DFT results

rhombohedral MnAl8B18 [R-3m, #166] by r²SCAN -> modulus of rigidity 124 GPa, Young's modulus E 307 GPa
La2Mo2Te5 [P4/mmm] by r2SCAN+rVV10 -> magnetic moment 0.00 μB/atom
monoclinic LiAlH4 [P2/c, #13] by r²SCAN -> density ρ 1.25 g/cm3, atomization energy per atom 2.64 eV/atom [expt.: LiAlH4 (P21/c): density 0.917 g/cm³ (relative density), cohesive energy 1472.7 kJ/mol (standard enthalpy of atomisation at 298 K)]
marshite (CuI), compare: mixture by LDA -> LDA equilibrium volume 25.19 Å³ per atom, energy of formation ΔEf (DFT-LDA) -0.110 eV/atom [expt.: volume 29.08 Å³/atom (diffraction), formation enthalpy -67.8 kJ/mol (298.15 K)]
orthorhombic Zn2RhO4 [Imma, #74] by r²SCAN (remark: the crystal is unstable) -> energy change ΔE_rxn on separating out solid Zn 3.09 eV per Zn atom
CaCd3Zn4Al4As4S8 [R3m] by r²SCAN -> average volume per atom 21.7 Å³ per atom
NbMoSn2 [Pmm2] by r²SCAN -> ΔEf 0.02 eV/atom
tetragonal Ni2Pd3 [P4/nmm, #129] by PBEsol -> bulk elastic modulus 209 GPa
rhombohedral MgSiF6 [R-3, #148], gap: HSE06, wavelength: 157, thickness: 500 by r2SCAN with independent particles and HSE06's gap, at long wavelengths -> independent-particle refractive index in the long-wavelength limit 1.36, zero-frequency birefringence at the independent-particle level 0.001
orthorhombic Cd2MnO4 [Pbam, #55], (130) facet by r2SCAN+U -> surface energy per unit area 1.32 J/m2
monoclinic ZnIr2S5 [P21/m, #11] by r2SCAN+rVV10 -> density ρ 6.99 g/cm3, atomization energy per atom 4.63 eV/atom
tetragonal Ag2Cu2FeGa3Se8 [P-4m2, #115] by r²SCAN -> ΔEf -0.48 eV/atom